Simulation summary

orthorhombic Y$_8$Fe$_5$B$_{12}$ (Imm2) by DFT-PBE → highest spin moment of any atom 2.110 μB
tetragonal ThGeSe (I4/mmm) by AM05 → ΔH$_f$ -1.30 eV/atom
orthorhombic ScHS$_2$ (Cmc2$_1$), +0.5% equibiaxial strain in (010) by PET-OMat-S+D3(BJ) (machine-learned potential) → atomic volume 19.1 Å³ per atom
orthorhombic ScPb$_2$TaO$_6$ (Amm2), -2% equibiaxial strain in (001) by DFT-PBE (remark: without LO-TO splitting) → top zone-centre optical mode 762 cm⁻¹; vs lab value: unstrained ScPb2TaO6 (Fm-3m): highest zone-centre phonon = 823 cm⁻¹ (single crystal, Raman scattering)
tetragonal MgCdO$_2$ (P4/nmm) by GW (G0W0 from PBEsol) → calculated band-gap energy 1.60 eV
monoclinic LiV$_2$O$_4$ (P2$_1$/m), uniaxial strain ε = -3% along [001] by DFT-PBEsol → total magnetic moment per atom 0.43 μB per atom
monoclinic CoPd$_2$Pt (Cm) by EAM (force field) → shear modulus (VRH average) 68.81 GPa, Hill-averaged Young's modulus 188.8 GPa, Hill-averaged Poisson ratio 0.371, polycrystalline longitudinal elastic wave velocity v$_l$ 4.902 km/s, polycrystalline shear wave velocity 2.217 km/s, θ$_D$ from elastic constants 309.9 K
rhombohedral Co$_2$PdNi$_2$ (R$\bar{3}$m) by DFT-PBE → DOS near E$_F$ (about ±0.2 eV) 1.210 states/eV per atom, spin polarization near the Fermi level -73.48 %, highest spin moment of any atom 1.788 μB
anatase-type SnO$_2$ (I4$_1$/amd), uniaxially strained by -3% along [110], zero transverse strain by HSE06@PBE → calculated direct gap E$_g$,dir 3.919 eV; vs lab value: unstrained SnO2 (rutile, P42/mnm): band gap = 3.7 eV
orthorhombic LiAuS (Fddd) by DFT (r2SCAN) (remark: without LO-TO splitting) → top zone-centre optical mode 354 cm⁻¹
tetragonal Ba$_2$HfPbO$_6$ (P4/mmm), +1.5% (001) biaxial strain, out-of-plane dimension fixed by SCAN → m$_e$* 0.19 mₑ
2H-WSe2 (P63/mmc), -3% biaxial strain in the (0001) plane, other dimensions held by PBE+D3(BJ) (remark: doubtful) → directional harmonic mean hole mass ⟨1/m$_h$*⟩⁻¹ 0.537 mₑ; vs lab value: WSe2 (2H (Bernal-stacked) bilayer, P63/mmc): hole mass = 0.38 m_e (few layers, 2 layers, scanning SET compressibility)
Ga4AlAs5 (R3m) by GFN1-xTB (tight binding) → lowest zone-center optical phonon frequency (negative if imaginary) 35.70 cm⁻¹
orthorhombic HfSiC$_2$ (Pmm2) by DFT-PBEsol → ΔH$_f$ 0.40 eV/atom
hcp Ru (P63/mmc) by DFT-PBEsol (remark: doubtful) → DOS near E$_F$ (about ±0.2 eV) 0.763 states/eV per atom
rock-salt SrSe (Fm$\bar{3}$m), uniaxial strain ε = -1.2% along [001] by DFT-PBEsol → directional harmonic mean hole mass ⟨1/m$_h$*⟩⁻¹ 0.399 mₑ, E(ε) − E(0) 1.520 meV per atom, uniaxial stress (tension positive) -1.338 GPa